Crystal  Space group  Case  Theory  Remark  Result  experiment
tetragonal Ag2Si2Y  I4/mmm  -  HISS  -  DOS near E_F (about ±0.2 eV) 0.163 states/eV per atom; shear modulus (VRH average) 60.34 GPa; E_VRH 151.8 GPa; second-order elastic constant C11 166.8 GPa; second-order elastic constant C12 71.60 GPa; second-order elastic constant C13 70.83 GPa  -
monoclinic I6MgPb2  C2/m  -  HISS  -  calculated direct gap E_g,dir 3.574 eV  -
monoclinic CoNb2Pd3  C2  -  DFT-PBEsol  -  cell volume per atom 14.6 Å3/atom  -
trigonal F6LiSrZn  P312  +1.5% biaxial strain in the (0001) plane, other dimensions held  WC  -  DOS near E_F (about ±0.2 eV) 1.079 states/eV per atom; strain energy E_s 1.360 meV atom⁻¹; mean in-plane stress (negative in compression) 1.714 GPa  -
monoclinic Ag3Ge2LiO6  P21  -  DFT-PBEsol  -  Debye temperature Θ_D from the average sound velocity 258.9 K  -
monoclinic S7Sc2Si2  C2/m  -  DFT (r2SCAN)  -  lowest optical phonon frequency at Γ (imaginary shown as negative) -158.8 cm⁻¹; average high-frequency dielectric constant 6.510; long-wavelength refractive index n_∞ averaged over polarisation directions 2.551  -
tetragonal GeRb2Se4Zn  I-42m  -2% biaxial strain in the (100) plane  DFT-PBEsol  -  calculated direct gap E_g,dir 1.934 eV  -
trigonal Ba2BrH3  P-3m1  -  DFT (LDA)  -  lowest optical phonon frequency at Γ (imaginary shown as negative) 74.00 cm⁻¹; average high-frequency dielectric constant 4.831; long-wavelength refractive index n_∞ averaged over polarisation directions 2.198; linear birefringence (e-ray index minus o-ray index) -0.151  -
rhombohedral CdMgTe3Zn  R3m  -  SevenNet-l3i5+D3(BJ) (machine-learned potential)  without LO-TO splitting  highest-frequency Γ mode without LO–TO splitting 249 cm⁻¹  -
orthorhombic Sc2Si3  Imm2  -  optB88-vdW  -  calculated electronic band gap 0.00 eV  -
tetragonal BeTe2Zn  P-4m2  +0.75% uniaxial strain along [001]  PET-OMAD-S (machine-learned potential)  -  cell volume per atom 25.0 Å3/atom  -
SrTe2O6  R3  -  r2SCAN+D3(BJ)  -  calculated electronic band gap 3.73 eV  -
CaZnBr2  R-3m  -  DFT (r2SCAN)  -  formation energy -1.49 eV atom⁻¹  -
HfNb2RuN4  P3m1  -  MS0  -  cell volume per atom 10.9 Å3/atom  -
cubic Mo5W3  Im-3m  -  r2SCAN+SOC  -  DOS near E_F (about ±0.2 eV) 0.494 states/eV per atom  -
tetragonal CuZn2  P4/nmm  -3.6% biaxial strain in the (001) plane  DFT-PBEsol  -  calculated electronic band gap 0.00 eV  -
Cs2KRbSe2  P-4m2  -  MACE-MPA-0 (machine-learned potential)  -  lowest optical phonon frequency at Γ (imaginary shown as negative) 43.88 cm⁻¹  -
monoclinic I6Pb2Sn  C2/m  -  rVV10  -  formation energy -0.95 eV atom⁻¹  -
cubic CGaLa3  Pm-3m  -  optPBE-vdW  -  Voigt-Reuss-Hill Poisson ratio ν_VRH 0.244; longitudinal wave velocity of the polycrystalline aggregate 4.171 km/s; v_t (polycrystal) 2.427 km/s; Debye temperature Θ_D from the average sound velocity 263.9 K  -
MnGe  P213  -  hybrid DFT (HSE06)  -  DOS near E_F (about ±0.2 eV) 0.372 states/eV per atom; spin polarization around the Fermi energy -14.40 %; highest spin moment of any atom 4.106 μ_B  ordered moment 1.83 μB (B20 cubic, for Mn, 10 K, neutron powder diffraction)
wolframite-type ScTaO4  P2/c  -1% uniaxial strain along [010]  DFT-PBEsol  -  lowest optical phonon frequency at Γ (imaginary shown as negative) 112.8 cm⁻¹; average high-frequency dielectric constant 5.117; long-wavelength refractive index n_∞ averaged over polarisation directions 2.262  -
Hf2Ti2SSe7  P3m1  +2% biaxial strain in the (0001) plane, other dimensions held  vdW-DF2  -  calculated direct gap E_g,dir 0.257 eV  -
monoclinic AlGa3La4  Cm  -  DFT (r2SCAN)  -  cell volume per atom 28.5 Å3/atom  -
monoclinic MoTa10W  C2/m  -  BEEF-vdW  -  cell volume per atom 17.9 Å3/atom  -